Relaxed structures from a DFT study of Ag on Li's site in LiNbO3 (R3c)

They can include metastable forms and reference structures, such as a clean host or a free molecule. Learned potentials proposed many of the starting structures, and made any amorphous part.

A periodic cell (AgLi15Nb16O48), relaxed in r2SCAN with forces of up to 0.21 eV/Å left:
80
Lattice="-5.1376 -8.8986 0 -10.2753 0 0 -5.1376 -2.9662 -9.2559" pbc="T T T"
Li -12.83 -7.421 -9.232
Li -7.702 -7.398 -9.231
Li -10.285 -2.967 -9.237
Nb -17.954 -10.357 -8.527
Nb -12.869 -10.365 -8.528
Nb -15.405 -5.965 -8.527
Nb -10.27 -5.929 -8.533
O -14.546 -10.547 -7.661
O -17.267 -8.823 -7.656
O -14.421 -7.327 -7.656
O -9.278 -7.296 -7.661
O -11.956 -6.119 -7.665
O -6.814 -6.11 -7.653
O -9.59 -4.384 -7.66
O -9.339 -10.528 -7.621
O -12.154 -8.841 -7.648
O -14.721 -4.443 -7.621
O -11.855 -2.846 -7.646
O -6.763 -2.825 -7.617
Li -15.41 -8.9 -6.909
Li -10.264 -8.895 -6.926
Li -12.843 -4.458 -6.928
Li -7.709 -4.447 -6.928
Nb -12.842 -7.421 -6.228
Nb -7.696 -7.408 -6.228
Nb -10.283 -2.958 -6.228
Nb -5.139 -2.964 -6.247
O -10.943 -10.315 -5.366
O -8.682 -8.778 -5.356
O -11.158 -7.585 -5.35
O -13.539 -5.886 -5.357
O -8.398 -5.863 -5.359
O -11.269 -4.341 -5.357
O -6.141 -4.317 -5.364
O -13.743 -3.159 -5.359
O -16.099 -10.32 -5.342
O -13.835 -8.781 -5.342
O -16.304 -7.588 -5.334
O -8.608 -3.126 -5.35
Li -12.819 -10.373 -4.637
Li -10.272 -5.928 -4.609
Li -5.152 -5.913 -4.634
Li -12.848 -1.501 -4.635
Nb -15.407 -8.896 -3.906
Nb -10.266 -8.881 -3.94
Nb -12.832 -4.46 -3.941
Nb -7.72 -4.447 -3.941
O -11.936 -9.096 -3.089
O -6.708 -5.788 -3.084
O -4.258 -4.616 -3.062
O -12.183 -2.914 -3.083
O -7 -2.902 -3.059
O -4.154 -1.379 -3.056
O -6.81 -9.08 -3.021
O -14.726 -7.362 -3.013
O -9.573 -7.358 -3.041
O -11.864 -5.825 -3.043
O -9.39 -4.613 -3.048
O -9.288 -1.362 -3.013
Li -12.814 -7.445 -2.297
Li -7.689 -7.381 -2.303
Li -10.315 -2.973 -2.298
Li -5.135 -2.966 -2.311
Nb -10.274 -5.929 -1.601
Nb -5.118 -5.848 -1.638
Nb -7.647 -1.539 -1.639
Nb -2.648 -1.502 -1.639
O -13.263 -8.797 -0.794
O -6.299 -7.089 -0.798
O -11.264 -1.907 -0.789
O -8.385 -8.855 -0.704
O -11.226 -7.281 -0.696
O -13.757 -6.104 -0.696
O -8.633 -6.077 -0.686
O -10.971 -4.43 -0.698
O -5.835 -4.345 -0.735
O -3.593 -2.877 -0.733
O -8.686 -2.833 -0.703
O -5.988 -1.671 -0.729
Ag -15.413 -8.896 -0.439

A periodic cell (AgLi15Nb16O48, charge +2), relaxed in r2SCAN with forces of up to 0.29 eV/Å left:
80
Lattice="-5.1376 -8.8986 0 -10.2753 0 0 -5.1376 -2.9662 -9.2559" pbc="T T T"
Ag -10.285 -11.833 -9.177
Li -12.818 -7.371 -9.248
Li -10.29 -3.01 -9.245
Nb -12.94 -10.265 -8.62
Nb -15.481 -6.078 -8.626
Nb -17.911 -10.31 -8.486
Nb -10.26 -5.926 -8.543
O -14.76 -4.31 -7.818
O -6.645 -2.814 -7.768
O -14.506 -10.547 -7.656
O -17.213 -8.787 -7.659
O -12.154 -8.84 -7.675
O -14.419 -7.288 -7.669
O -9.254 -7.285 -7.672
O -11.951 -6.129 -7.681
O -6.813 -6.077 -7.659
O -9.584 -4.383 -7.677
O -11.821 -2.842 -7.679
O -9.236 -10.448 -7.483
Li -12.829 -4.446 -7.032
Li -7.697 -4.437 -6.975
Li -10.265 -8.844 -6.935
Li -15.389 -8.886 -6.845
Nb -12.832 -7.405 -6.226
Nb -7.711 -7.408 -6.213
Nb -10.27 -2.975 -6.223
Nb -5.125 -2.939 -6.159
O -16.089 -10.338 -5.359
O -13.843 -8.767 -5.37
O -13.55 -5.864 -5.389
O -11.256 -4.362 -5.358
O -6.11 -4.327 -5.366
O -13.723 -3.164 -5.359
O -8.58 -3.141 -5.373
O -11.001 -10.32 -5.336
O -8.701 -8.754 -5.339
O -16.308 -7.593 -5.342
O -11.161 -7.592 -5.346
O -8.384 -5.854 -5.347
Li -17.975 -10.367 -4.656
Li -15.416 -5.948 -4.658
Li -10.249 -5.949 -4.672
Li -12.882 -10.37 -4.643
Nb -12.801 -4.467 -3.968
Nb -15.413 -8.891 -3.915
Nb -10.301 -8.898 -3.925
Nb -7.727 -4.465 -3.924
O -4.236 -4.639 -3.053
O -12.19 -2.937 -3.093
O -4.174 -1.387 -3.077
O -11.955 -9.061 -3.023
O -6.821 -9.107 -3.049
O -14.731 -7.358 -3.039
O -9.568 -7.362 -3.04
O -11.848 -5.845 -3.035
O -6.719 -5.799 -3.032
O -9.39 -4.622 -3.037
O -7.021 -2.901 -3.047
O -9.285 -1.361 -3.043
Li -7.66 -7.441 -2.364
Li -10.306 -2.951 -2.368
Li -12.879 -7.452 -2.289
Li -5.14 -2.957 -2.326
Nb -10.299 -5.998 -1.675
Nb -5.069 -5.835 -1.674
Nb -7.693 -1.553 -1.653
Nb -2.643 -1.5 -1.658
O -6.109 -7.321 -0.785
O -8.576 -6.099 -0.754
O -3.633 -2.873 -0.77
O -11.259 -1.876 -0.838
O -8.375 -8.854 -0.721
O -13.554 -8.819 -0.745
O -11.259 -7.323 -0.735
O -13.746 -6.122 -0.694
O -10.971 -4.468 -0.704
O -5.841 -4.409 -0.723
O -8.711 -2.843 -0.735
O -6.057 -1.661 -0.715
Li -2.631 -4.429 -0.006

A periodic cell (AgLi15Nb16O48, charge +2, atomic moments summing to 1.8 μB), relaxed in r2SCAN with forces of up to 0.31 eV/Å left:
80
Lattice="-5.1376 -8.8986 0 -10.2753 0 0 -5.1376 -2.9662 -9.2559" pbc="T T T"
Li -12.798 -7.389 -9.231
Li -7.742 -7.395 -9.232
Li -10.251 -3.014 -9.24
Ag -5.127 -2.965 -9.175
Nb -17.842 -10.345 -8.566
Nb -12.922 -10.294 -8.559
Nb -15.435 -6.056 -8.556
Nb -10.266 -5.931 -8.525
O -9.353 -10.572 -7.685
O -12.151 -8.835 -7.654
O -9.265 -7.295 -7.659
O -11.953 -6.13 -7.666
O -6.815 -6.116 -7.659
O -14.735 -4.407 -7.681
O -9.592 -4.379 -7.663
O -11.839 -2.849 -7.653
O -6.713 -2.827 -7.676
O -14.531 -10.541 -7.649
O -17.264 -8.833 -7.642
O -14.424 -7.325 -7.64
Li -10.263 -8.891 -6.959
Li -12.827 -4.46 -6.955
Li -7.712 -4.45 -6.965
Li -15.402 -8.904 -6.826
Nb -12.826 -7.405 -6.202
Nb -7.711 -7.414 -6.204
Nb -10.266 -2.977 -6.205
Nb -5.126 -2.965 -6.144
O -8.7 -8.792 -5.36
O -13.528 -5.86 -5.361
O -8.578 -3.143 -5.358
O -16.078 -10.33 -5.343
O -10.964 -10.318 -5.347
O -13.829 -8.767 -5.341
O -16.311 -7.6 -5.335
O -11.151 -7.586 -5.33
O -8.391 -5.863 -5.34
O -11.261 -4.345 -5.336
O -6.111 -4.345 -5.337
O -13.716 -3.128 -5.338
Li -10.266 -5.931 -4.656
Li -17.953 -10.365 -4.634
Li -12.856 -10.37 -4.627
Li -15.397 -5.956 -4.624
Nb -15.403 -8.896 -3.899
Nb -10.276 -8.879 -3.919
Nb -12.81 -4.45 -3.922
Nb -7.707 -4.469 -3.926
O -11.932 -9.082 -3.04
O -6.808 -9.093 -3.03
O -14.729 -7.352 -3.025
O -9.566 -7.357 -3.02
O -11.85 -5.829 -3.021
O -6.717 -5.797 -3.032
O -9.387 -4.623 -3.026
O -4.239 -4.624 -3.047
O -12.16 -2.924 -3.032
O -7.007 -2.908 -3.048
O -9.271 -1.36 -3.022
O -4.149 -1.372 -3.04
Li -12.857 -7.453 -2.33
Li -7.651 -7.426 -2.314
Li -5.134 -2.973 -2.304
Li -10.288 -2.927 -2.32
Nb -10.26 -5.927 -1.658
Nb -5.083 -5.858 -1.642
Nb -7.662 -1.563 -1.642
Nb -2.647 -1.48 -1.642
O -13.456 -8.826 -0.772
O -6.166 -7.25 -0.774
O -11.182 -1.725 -0.767
O -8.373 -8.842 -0.71
O -11.24 -7.299 -0.718
O -13.739 -6.114 -0.7
O -8.596 -6.09 -0.712
O -10.965 -4.407 -0.716
O -5.815 -4.375 -0.726
O -3.567 -2.854 -0.723
O -8.695 -2.84 -0.705
O -6.015 -1.67 -0.72

A periodic cell (AgLi15Nb16O48, charge +4), relaxed in r2SCAN:
80
Lattice="-5.1376 -8.8986 0 -10.2753 0 0 -5.1376 -2.9662 -9.2559" pbc="T T T"
Li -7.789 -7.399 -9.233
Li -12.779 -7.345 -9.23
Li -10.237 -3.051 -9.233
Ag -5.128 -2.965 -9.041
Nb -17.775 -10.348 -8.603
Nb -12.953 -10.228 -8.6
Nb -15.479 -6.116 -8.596
Nb -10.266 -5.932 -8.518
O -9.402 -10.611 -7.746
O -9.257 -7.294 -7.661
O -11.953 -6.137 -7.666
O -6.819 -6.116 -7.651
O -9.596 -4.38 -7.66
O -14.747 -4.342 -7.741
O -11.83 -2.847 -7.652
O -6.65 -2.845 -7.738
O -14.503 -10.555 -7.64
O -17.28 -8.85 -7.635
O -12.158 -8.832 -7.645
O -14.431 -7.296 -7.631
Li -10.281 -8.867 -6.982
Li -12.794 -4.457 -6.987
Li -7.724 -4.479 -6.985
Li -15.402 -8.903 -6.788
Nb -12.834 -7.381 -6.192
Nb -7.728 -7.43 -6.193
Nb -10.244 -2.983 -6.195
Nb -5.126 -2.968 -6.083
O -8.732 -8.807 -5.368
O -13.527 -5.829 -5.363
O -8.549 -3.166 -5.364
O -16.06 -10.337 -5.348
O -10.996 -10.327 -5.323
O -13.838 -8.75 -5.348
O -16.326 -7.618 -5.34
O -11.16 -7.587 -5.31
O -8.385 -5.872 -5.318
O -6.081 -4.371 -5.311
O -11.258 -4.341 -5.321
O -13.705 -3.094 -5.318
Li -10.265 -5.934 -4.713
Li -12.904 -10.372 -4.645
Li -17.929 -10.326 -4.643
Li -15.377 -5.999 -4.638
Nb -15.401 -8.898 -3.904
Nb -10.315 -8.872 -3.92
Nb -7.696 -4.502 -3.925
Nb -12.785 -4.419 -3.923
O -6.813 -9.109 -3.051
O -11.942 -9.059 -2.989
O -9.567 -7.351 -3.016
O -14.739 -7.342 -3.045
O -11.846 -5.822 -3.012
O -6.727 -5.814 -2.981
O -9.381 -4.621 -3.012
O -4.22 -4.62 -3.027
O -12.139 -2.922 -2.987
O -7.006 -2.923 -3.032
O -9.253 -1.362 -3.046
O -4.16 -1.355 -3.02
Li -7.65 -7.46 -2.367
Li -12.894 -7.438 -2.362
Li -10.258 -2.906 -2.358
Li -5.128 -2.966 -2.283
Nb -10.263 -5.931 -1.727
Nb -5.041 -5.845 -1.663
Nb -7.673 -1.605 -1.663
Nb -2.677 -1.448 -1.66
O -13.608 -8.855 -0.717
O -8.369 -8.818 -0.72
O -6.066 -7.368 -0.717
O -11.238 -7.321 -0.733
O -13.719 -6.135 -0.711
O -8.581 -6.077 -0.726
O -10.983 -4.395 -0.73
O -5.8 -4.405 -0.713
O -8.718 -2.843 -0.713
O -3.558 -2.829 -0.718
O -6.045 -1.675 -0.709
O -11.13 -1.577 -0.71

A periodic cell (AgLi15Nb16O48, charge -1, atomic moments summing to 0.9 μB), relaxed in r2SCAN with forces of up to 0.19 eV/Å left:
80
Lattice="-5.1376 -8.8986 0 -10.2753 0 0 -5.1376 -2.9662 -9.2559" pbc="T T T"
Li -12.82 -7.441 -9.24
Li -7.7 -7.386 -9.242
Li -10.271 -2.973 -9.239
Nb -12.851 -10.405 -8.582
Nb -10.264 -5.971 -8.578
Nb -17.959 -10.358 -8.53
Nb -15.403 -5.956 -8.531
O -14.55 -10.538 -7.655
O -17.263 -8.829 -7.653
O -14.43 -7.325 -7.659
O -9.274 -7.318 -7.66
O -11.962 -6.098 -7.653
O -6.816 -6.115 -7.655
O -11.863 -2.843 -7.652
O -9.348 -10.528 -7.632
O -12.189 -8.856 -7.605
O -14.72 -4.437 -7.63
O -9.617 -4.403 -7.632
O -6.758 -2.844 -7.609
Li -15.397 -8.904 -6.923
Li -10.282 -8.91 -6.934
Li -7.717 -4.46 -6.94
Li -12.837 -4.449 -6.932
Nb -12.806 -7.417 -6.276
Nb -10.239 -2.951 -6.283
Nb -5.148 -2.967 -6.255
Nb -7.703 -7.413 -6.228
O -10.947 -10.316 -5.367
O -8.679 -8.789 -5.351
O -11.14 -7.581 -5.351
O -13.548 -5.877 -5.352
O -8.402 -5.867 -5.36
O -6.132 -4.33 -5.362
O -13.745 -3.149 -5.375
O -8.585 -3.126 -5.351
O -16.102 -10.32 -5.334
O -13.837 -8.73 -5.302
O -16.314 -7.583 -5.338
O -11.266 -4.299 -5.327
Li -12.819 -10.355 -4.646
Li -10.272 -5.913 -4.619
Li -5.144 -5.925 -4.639
Li -12.838 -1.519 -4.639
Nb -15.398 -8.937 -3.959
Nb -12.817 -4.488 -3.998
Nb -10.267 -8.877 -3.94
Nb -7.716 -4.444 -3.94
O -11.94 -9.093 -3.087
O -11.858 -5.837 -3.051
O -6.714 -5.789 -3.088
O -4.258 -4.591 -3.055
O -12.216 -2.917 -3.06
O -6.99 -2.906 -3.053
O -4.169 -1.375 -3.053
O -6.82 -9.062 -3.012
O -14.763 -7.379 -2.977
O -9.569 -7.36 -3.039
O -9.388 -4.617 -3.049
O -9.281 -1.381 -3.017
Li -12.825 -7.455 -2.313
Li -7.679 -7.374 -2.303
Li -10.332 -2.988 -2.319
Li -5.123 -2.965 -2.302
Nb -5.067 -5.846 -1.695
Nb -2.608 -1.497 -1.687
Nb -10.288 -5.933 -1.603
Nb -7.652 -1.542 -1.637
O -13.288 -8.813 -0.78
O -11.244 -1.9 -0.78
O -8.393 -8.847 -0.704
O -11.232 -7.296 -0.703
O -6.309 -7.014 -0.748
O -13.728 -6.102 -0.706
O -8.656 -6.069 -0.687
O -10.98 -4.428 -0.707
O -5.833 -4.335 -0.725
O -8.683 -2.844 -0.703
O -3.587 -2.83 -0.697
O -5.996 -1.658 -0.732
Ag -15.451 -8.851 -0.53

A periodic cell (AgLi15Nb16O48, charge +1, atomic moments summing to 0.9 μB), relaxed in r2SCAN with forces of up to 0.19 eV/Å left:
80
Lattice="-5.1376 -8.8986 0 -10.2753 0 0 -5.1376 -2.9662 -9.2559" pbc="T T T"
Li -12.828 -7.387 -9.253
Li -7.735 -7.398 -9.253
Li -10.29 -2.99 -9.243
Nb -12.913 -10.315 -8.577
Nb -15.435 -6.02 -8.569
Nb -17.924 -10.33 -8.516
Nb -10.266 -5.928 -8.545
O -14.533 -10.545 -7.665
O -17.237 -8.804 -7.664
O -12.153 -8.842 -7.67
O -14.423 -7.32 -7.668
O -9.266 -7.29 -7.671
O -11.957 -6.128 -7.683
O -6.813 -6.092 -7.66
O -14.734 -4.385 -7.723
O -9.589 -4.387 -7.675
O -11.837 -2.847 -7.673
O -6.71 -2.813 -7.695
O -9.276 -10.477 -7.543
Li -12.842 -4.455 -6.998
Li -7.706 -4.437 -6.957
Li -15.402 -8.895 -6.868
Li -10.264 -8.87 -6.934
Nb -12.835 -7.416 -6.232
Nb -7.704 -7.408 -6.224
Nb -10.282 -2.971 -6.23
Nb -5.135 -2.951 -6.202
O -16.096 -10.332 -5.355
O -10.975 -10.32 -5.353
O -13.84 -8.776 -5.361
O -8.69 -8.768 -5.351
O -11.158 -7.591 -5.357
O -13.544 -5.882 -5.377
O -8.393 -5.86 -5.358
O -11.263 -4.356 -5.364
O -6.127 -4.324 -5.371
O -13.734 -3.166 -5.365
O -8.595 -3.136 -5.371
O -16.307 -7.591 -5.341
Li -10.261 -5.941 -4.653
Li -5.145 -5.93 -4.651
Li -12.858 -10.377 -4.644
Li -12.842 -1.489 -4.649
Nb -12.819 -4.469 -3.958
Nb -15.412 -8.892 -3.912
Nb -10.281 -8.887 -3.933
Nb -7.723 -4.452 -3.937
O -11.944 -9.074 -3.06
O -6.713 -5.791 -3.065
O -4.249 -4.632 -3.068
O -12.187 -2.928 -3.096
O -7.013 -2.898 -3.061
O -4.166 -1.386 -3.074
O -6.813 -9.095 -3.034
O -14.727 -7.365 -3.026
O -9.568 -7.361 -3.047
O -11.853 -5.834 -3.04
O -9.388 -4.616 -3.045
O -9.289 -1.36 -3.031
Li -12.848 -7.449 -2.298
Li -7.667 -7.41 -2.345
Li -10.312 -2.953 -2.337
Li -5.138 -2.966 -2.331
Nb -5.097 -5.847 -1.657
Nb -2.649 -1.505 -1.655
Nb -10.282 -5.955 -1.64
Nb -7.672 -1.534 -1.648
O -13.418 -8.8 -0.784
O -6.19 -7.227 -0.814
O -3.62 -2.881 -0.761
O -11.265 -1.886 -0.819
O -8.379 -8.863 -0.713
O -11.239 -7.301 -0.724
O -13.751 -6.11 -0.699
O -8.595 -6.099 -0.732
O -10.961 -4.447 -0.703
O -5.843 -4.381 -0.736
O -8.701 -2.831 -0.724
O -6.026 -1.664 -0.726
Ag -15.423 -8.894 -0.047

A periodic cell (AgLi15Nb16O48, charge +3, atomic moments summing to 0.9 μB), relaxed in r2SCAN with forces of up to 0.36 eV/Å left:
80
Lattice="-5.1376 -8.8986 0 -10.2753 0 0 -5.1376 -2.9662 -9.2559" pbc="T T T"
Li -12.786 -7.362 -9.234
Li -7.758 -7.397 -9.236
Li -10.24 -3.029 -9.237
Ag -5.113 -2.97 -9.108
Nb -17.798 -10.347 -8.604
Nb -12.941 -10.24 -8.604
Nb -15.434 -6.08 -8.542
Nb -10.266 -5.937 -8.517
O -9.392 -10.625 -7.754
O -6.64 -2.851 -7.77
O -9.265 -7.302 -7.66
O -11.953 -6.141 -7.662
O -6.816 -6.129 -7.657
O -9.594 -4.383 -7.661
O -11.837 -2.849 -7.657
O -14.508 -10.561 -7.649
O -17.282 -8.853 -7.636
O -12.149 -8.843 -7.641
O -14.426 -7.341 -7.633
O -14.717 -4.445 -7.623
Li -10.267 -8.897 -6.977
Li -12.806 -4.469 -6.969
Li -7.711 -4.459 -7.003
Li -15.403 -8.916 -6.805
Nb -12.827 -7.397 -6.189
Nb -7.722 -7.423 -6.197
Nb -10.259 -2.984 -6.2
Nb -5.117 -2.974 -6.11
O -8.716 -8.803 -5.363
O -8.56 -3.151 -5.37
O -16.068 -10.333 -5.347
O -10.972 -10.324 -5.344
O -13.831 -8.763 -5.338
O -16.32 -7.61 -5.338
O -11.155 -7.587 -5.31
O -13.523 -5.852 -5.35
O -8.396 -5.871 -5.329
O -6.108 -4.354 -5.33
O -11.261 -4.342 -5.327
O -13.705 -3.101 -5.317
Li -10.271 -5.933 -4.692
Li -12.875 -10.374 -4.643
Li -17.939 -10.339 -4.631
Li -15.39 -5.971 -4.63
Nb -15.397 -8.898 -3.898
Nb -10.29 -8.871 -3.911
Nb -7.712 -4.482 -3.937
Nb -12.806 -4.427 -3.914
O -11.936 -9.073 -3.005
O -6.807 -9.097 -3.038
O -9.57 -7.353 -3.012
O -14.736 -7.344 -3.033
O -11.854 -5.824 -3.011
O -6.721 -5.792 -3.027
O -9.392 -4.619 -3.02
O -4.234 -4.613 -3.045
O -12.143 -2.921 -2.995
O -7.011 -2.914 -3.039
O -9.263 -1.365 -3.033
O -4.146 -1.361 -3.023
Li -12.881 -7.438 -2.356
Li -7.649 -7.429 -2.352
Li -5.125 -2.966 -2.296
Li -10.271 -2.914 -2.323
Nb -10.282 -5.902 -1.695
Nb -7.667 -1.596 -1.658
Nb -5.079 -5.856 -1.645
Nb -2.651 -1.458 -1.646
O -6.166 -7.242 -0.773
O -13.574 -8.856 -0.739
O -8.375 -8.83 -0.717
O -11.249 -7.316 -0.735
O -13.736 -6.125 -0.707
O -8.61 -6.071 -0.709
O -10.971 -4.386 -0.724
O -5.804 -4.367 -0.729
O -8.702 -2.845 -0.701
O -3.551 -2.832 -0.712
O -6.035 -1.664 -0.71
O -11.131 -1.619 -0.723

A periodic cell (AgLi37Nb38O114), relaxed in r2SCAN with forces of up to 0.11 eV/Å left:
190
Lattice="7.7065 10.3818 4.6279 12.8441 -1.4831 -4.6279 -5.1376 11.8649 -4.6279" pbc="T T T"
O 8.396 8.905 -7.607
O 6.083 10.522 -7.607
O 8.64 11.716 -7.607
Li 5.134 8.894 -6.921
Li 10.28 8.895 -6.921
Li 7.707 13.353 -6.92
Nb 10.281 5.931 -6.225
Nb 2.565 10.377 -6.225
Nb 7.706 10.381 -6.233
Nb 10.273 14.836 -6.225
O 12.16 3.085 -5.374
O 9.286 4.566 -5.354
O 6.817 5.762 -5.357
O 11.954 5.772 -5.35
O 1.59 9.007 -5.351
O -0.84 10.172 -5.373
O 1.881 11.92 -5.354
O 12.152 11.922 -5.358
O 4.149 13.461 -5.357
O 9.286 13.47 -5.35
O 11.951 14.658 -5.353
O 9.574 16.366 -5.352
O 11.797 17.887 -5.374
O 4.454 7.47 -5.35
O 9.592 7.469 -5.35
O 6.712 9.024 -5.342
O 11.854 9.021 -5.349
O 4.24 10.206 -5.348
O 9.378 10.2 -5.341
O 7.028 11.921 -5.342
O 6.81 14.654 -5.348
Li 10.277 2.97 -4.612
Li 2.574 7.412 -4.61
Li 7.707 7.421 -4.608
Li 12.845 7.422 -4.61
Li 0.002 11.861 -4.612
Li 5.142 11.862 -4.608
Li 10.271 11.862 -4.608
Li 7.701 16.311 -4.61
Li 12.841 16.315 -4.612
Nb 10.25 0.005 -3.895
Nb 7.712 4.454 -3.919
Nb 12.844 4.453 -3.913
Nb 0.004 8.896 -3.913
Nb 5.141 8.902 -3.913
Nb 10.269 8.899 -3.913
Nb 2.571 13.339 -3.919
Nb 7.708 13.342 -3.913
Nb 12.836 13.349 -3.919
Nb -2.552 13.367 -3.895
Nb 10.272 17.794 -3.913
Nb 15.421 17.772 -3.895
O 6.031 4.287 -3.052
O 13.821 11.978 -3.051
O 3.266 14.878 -3.051
O 8.569 -0.162 -3.043
O 5.824 1.547 -3.044
O 10.956 1.544 -3.027
O 3.56 3.085 -3.036
O 8.698 3.092 -3.038
O 13.836 3.086 -3.042
O 11.169 4.273 -3.036
O 3.258 5.988 -3.045
O 8.394 5.994 -3.04
O 13.529 5.999 -3.047
O 1 7.53 -3.047
O 6.132 7.539 -3.036
O 11.266 7.536 -3.041
O -1.676 8.719 -3.042
O 3.462 8.72 -3.041
O 8.597 8.721 -3.034
O 13.735 8.724 -3.046
O 0.686 10.435 -3.035
O 5.824 10.438 -3.032
O 10.955 10.439 -3.035
O 16.098 10.437 -3.035
O -1.571 11.985 -3.028
O 3.563 11.979 -3.04
O 8.697 11.982 -3.033
O 0.898 13.166 -3.039
O 6.031 13.165 -3.036
O 11.161 13.17 -3.041
O 16.297 13.167 -3.045
O -1.854 14.905 -3.042
O 8.391 14.886 -3.041
O 13.523 14.884 -3.038
O 0.997 16.428 -3.044
O 6.126 16.43 -3.045
O 11.264 16.434 -3.035
O 16.405 16.399 -3.043
O 3.461 17.619 -3.036
O 8.59 17.613 -3.048
O 13.734 17.612 -3.028
O 10.959 19.337 -3.041
Li 7.701 1.492 -2.296
Li 5.141 5.94 -2.304
Li 10.275 5.934 -2.3
Li 15.386 5.917 -2.303
Li 0.002 5.962 -2.303
Li 2.571 10.38 -2.3
Li 7.707 10.381 -2.29
Li 12.836 10.379 -2.304
Li 0.012 14.83 -2.296
Li 5.144 14.824 -2.304
Li 10.274 14.829 -2.3
Li 15.407 14.82 -2.296
Li 7.733 19.263 -2.303
Nb 5.16 2.979 -1.604
Nb 10.276 2.96 -1.602
Nb 0.022 3.05 -1.645
Nb 2.569 7.421 -1.602
Nb 7.705 7.414 -1.598
Nb 12.838 7.412 -1.603
Nb 17.896 7.392 -1.644
Nb -0.006 11.866 -1.602
Nb 5.137 11.865 -1.598
Nb 10.276 11.864 -1.598
Nb 15.39 11.877 -1.604
Nb 2.568 16.287 -1.605
Nb 7.711 16.31 -1.603
Nb 12.848 16.317 -1.602
Nb 5.199 20.701 -1.645
O 2.159 0.093 -0.788
O 19.389 10.72 -0.788
O 1.569 20.331 -0.786
O 4.199 1.651 -0.687
O 1.656 2.789 -0.702
O 6.837 2.797 -0.733
O 4.449 4.523 -0.744
O 9.589 4.51 -0.725
O 6.717 6.046 -0.731
O 11.848 6.046 -0.732
O 1.581 6.057 -0.724
O 4.246 7.236 -0.739
O 9.384 7.24 -0.723
O 14.513 7.24 -0.723
O 17.306 8.939 -0.703
O 1.881 8.961 -0.732
O 7.027 8.957 -0.717
O 12.161 8.958 -0.74
O 4.146 10.499 -0.724
O 9.28 10.505 -0.717
O 14.408 10.49 -0.744
O 1.679 11.687 -0.723
O 6.811 11.683 -0.715
O 11.955 11.693 -0.73
O 17.02 11.71 -0.684
O 4.446 13.406 -0.731
O 9.588 13.405 -0.724
O 14.71 13.422 -0.734
O 1.571 14.926 -0.733
O 11.849 14.948 -0.724
O 6.711 14.951 -0.74
O 4.26 16.132 -0.742
O 9.388 16.137 -0.731
O 1.899 17.784 -0.687
O 7.024 17.848 -0.724
O 4.155 19.417 -0.703
Li 7.709 4.45 0.018
Li 2.571 4.455 0.016
Li 5.137 8.893 0
Li 10.281 8.9 0
Li 15.407 8.897 0.016
Li 2.568 13.345 0.018
Li 12.843 13.35 0.018
Li 7.702 13.352 0
Li 5.143 17.793 0.016
Nb 5.128 5.913 0.7
Nb 10.265 5.91 0.701
Nb 2.555 10.4 0.701
Nb 7.707 10.381 0.723
Nb 12.865 10.382 0.699
Nb 5.126 14.848 0.7
Nb 10.299 14.833 0.701
O 5.796 7.47 1.543
O 11.182 10.181 1.542
O 6.14 13.491 1.541
O 3.452 5.753 1.585
O 10.988 7.461 1.57
O 3.537 8.998 1.57
O 8.699 9.019 1.607
O 13.84 9.01 1.585
O 6.03 10.201 1.606
O 8.39 11.921 1.608
O 8.593 14.681 1.569
O 5.826 16.378 1.586
Li 7.662 7.398 2.331
Li 10.313 11.835 2.331
Li 5.146 11.909 2.33
Ag 7.707 10.382 4.179
